Computed values

At the GGA-PBE level, monoclinic ordered Ge1.5Si1.5N4 in Cc, no. 9 (under biaxial strain of -0.75% in the (001) plane) shows an a of 8.019 angstrom, a unit-cell parameter b of 13.83 angstrom, a lattice constant c of 5.852 angstrom, a theoretical density of 4.240 g/cc, an average nearest-neighbor distance ⟨dNN⟩ of 1.761 angstrom and a shortest Si nearest-neighbour distance of 1.725 angstrom.

At the GGA-PBEsol level, monoclinic ordered Cd0.75Zn0.25Te0.5Se0.5 in Pm, no. 6 (under biaxial strain of -0.75% in the (001) plane) shows an a of 7.067 angstrom, a unit-cell parameter b of 4.320 angstrom, a lattice constant c of 7.629 angstrom, a theoretical density of 5.816 g/cc, an average nearest-neighbor distance ⟨dNN⟩ of 2.580 angstrom and a shortest Se nearest-neighbour distance of 2.441 angstrom.

As measured, Sb2Se3 (Pnma) has a = 11.77, b = 3.962, c = 11.62 Å (diffraction, on the paper's own axes). As measured, unstrained Sb2Se3 (orthorhombic, Pnma) has a density of 5.81 g/cm³. At the PBE+D3(BJ) level, orthorhombic Sb2Se3 in Pnma, no. 62 (under uniaxial strain of +3% in the [010] direction) shows an a of 11.57 angstrom, a unit-cell parameter b of 4.107 angstrom, a lattice constant c of 11.20 angstrom, a theoretical density of 5.997 g/cc, an average nearest-neighbor distance ⟨dNN⟩ of 2.697 angstrom and a shortest Se nearest-neighbour distance of 2.638 angstrom.

At the GGA-PBE level, Li2NbTaO6 in R3 shows an a of 5.250 angstrom, a lattice constant c of 14.45 angstrom, a theoretical density of 5.541 g/cc and an average nearest-neighbor distance ⟨dNN⟩ of 1.960 angstrom.

At the PBE+D3(BJ) level, TaWSSe3 in P3m1 (-3% uniaxial strain along [11-20]) shows an a of 3.314 angstrom, a lattice constant c of 12.56 angstrom, a theoretical density of 8.976 g/cc, an average nearest-neighbor distance ⟨dNN⟩ of 2.505 angstrom, a shortest W nearest-neighbour distance of 2.526 angstrom and a longest W bond length in the first coordination shell of 2.550 angstrom.

According to GGA-PBE, double perovskite Ba2LuNbO6 has an a of 8.432 angstrom, a theoretical density of 7.075 g/cc and an average nearest-neighbor distance ⟨dNN⟩ of 2.225 angstrom.

According to PBE+U, monoclinic Rb2Co3O4 in C2/c, no. 15 has an a of 15.44 angstrom, a unit-cell parameter b of 6.580 angstrom, a lattice constant c of 5.802 angstrom and a β angle of the conventional unit cell of 101.6 deg.

According to PBE+D3(BJ), rhombohedral CoNiO4 in R-3m, no. 166 (under uniaxial strain of -4.5% in the [11-20] direction) has an a of 2.809 angstrom, a lattice constant c of 27.02 angstrom, a theoretical density of 5.056 g/cc, an average nearest-neighbor distance ⟨dNN⟩ of 1.856 angstrom, a shortest Co nearest-neighbour distance of 1.854 angstrom and a longest Co bond length in the first coordination shell of 1.882 angstrom.

According to PBE+U, tetragonal Rb6Ni2O5 in P4_2/mnm, no. 136 has an a of 6.896 angstrom and a lattice constant c of 12.40 angstrom.

At the PBE+D3(BJ) level, monoclinic VPtSe2Te2 in Pm, no. 6 shows an a of 5.780 angstrom, a unit-cell parameter b of 3.736 angstrom, a lattice constant c of 6.087 angstrom, a theoretical density of 8.327 g/cc, an average nearest-neighbor distance ⟨dNN⟩ of 2.558 angstrom and a β angle of the conventional unit cell of 90.82 deg.

Experiment gives Ca3In2As4 (Pnnm) a = 6.595 Å (crystal structure determination, on the paper's own axes). Experiment gives unstrained Ca3In2As4 (orthorhombic) a density of 4.69 g/cm³ (calculated from X-ray cell). According to GGA-PBEsol, orthorhombic Ca3In2As4 in Pnnm, no. 58 (under biaxial strain of -3% in the (010) plane) has an a of 6.322 angstrom, a unit-cell parameter b of 16.34 angstrom, a lattice constant c of 4.196 angstrom, a theoretical density of 4.977 g/cc, an average nearest-neighbor distance ⟨dNN⟩ of 2.717 angstrom and a shortest As nearest-neighbour distance of 2.609 angstrom.

At the rev-vdW-DF2 level, trigonal ScGe2SbTe5 in P3m1, no. 156 shows an a of 4.214 angstrom, a lattice constant c of 17.06 angstrom, a theoretical density of 6.012 g/cc and an average nearest-neighbor distance ⟨dNN⟩ of 2.931 angstrom.

Experiment gives Li2Te (Fm-3m) a = 6.517 Å (antifluorite) and a density of 3.39 g/cm³ (fluorite, X-ray). At the GGA-PBEsol level, antifluorite Li2Te shows an a of 6.448 angstrom, a theoretical density of 3.506 g/cc, an average nearest-neighbor distance ⟨dNN⟩ of 2.792 angstrom, a shortest Li nearest-neighbour distance of 2.792 angstrom and a longest Li bond length in the first coordination shell of 2.792 angstrom.

As measured, Na3VO4 (cubic) at ambient pressure has a density of 2.722 g/cm³. According to GGA-PBE, Na3VO4 in I-42m (at 4 GPa) has an a of 4.944 angstrom, a lattice constant c of 9.361 angstrom, a theoretical density of 2.669 g/cc, an average nearest-neighbor distance ⟨dNN⟩ of 1.925 angstrom and an average Na-site bond length (4 nearest neighbors) of 2.258 angstrom.

At the GGA-PBEsol level, orthorhombic ScTaB2 in Pmn2_1, no. 31 (under biaxial strain of +0.75% in the (010) plane) shows an a of 3.159 angstrom, a unit-cell parameter b of 6.406 angstrom, a lattice constant c of 4.738 angstrom, a theoretical density of 8.574 g/cc, an average nearest-neighbor distance ⟨dNN⟩ of 2.148 angstrom and a shortest Ta nearest-neighbour distance of 2.382 angstrom.

According to GGA-PBE, Cd4Zn2Se3Te3 in Cm (-2.4% uniaxial strain along [010]) has an a of 16.49 angstrom, a unit-cell parameter b of 4.308 angstrom, a lattice constant c of 10.67 angstrom, a theoretical density of 5.459 g/cc, an average nearest-neighbor distance ⟨dNN⟩ of 2.622 angstrom and a shortest Zn nearest-neighbour distance of 2.474 angstrom.